{"compound": "tetragonal AsGa2AlP4", "space_group": "P-4m2, #115", "method": "PET-OMAD-S (machine-learned potential)", "average volume per atom [A^3/atom]": 21.2}
{"compound": "trigonal Au3CsSe2", "space_group": "P-3m1, #164", "system": "at the lattice parameters of CsAu3S2", "method": "MACE-MPA-0 (machine-learned potential)", "shear modulus (VRH average) [GPa]": 3.16, "isotropic Young's modulus in the Voigt–Reuss–Hill (VRH) scheme [GPa]": 8.30, "c11 [GPa]": 15.27, "c12 [GPa]": 8.51, "c13 [GPa]": 6.02, "c33 [GPa]": 6.21}
{"compound": "alpha-GeTe", "space_group": "R3m", "system": "-0.8% biaxial strain in the (0001) plane", "method": "PET-MAD-S 1.6 (machine-learned potential)", "average volume per atom [A^3/atom]": 27.7, "experimental value": "unstrained GeTe (Fm-3m): volume = 27.27 Å³/atom (diffraction)"}
{"compound": "monoclinic Ru5W2Ta3", "space_group": "P2/m, #10", "system": "under biaxial strain of +2% in the (001) plane", "method": "DFT (r2SCAN)", "density of states N(E) averaged over approximately EF ± 0.2 eV [states/eV per atom]": 0.547}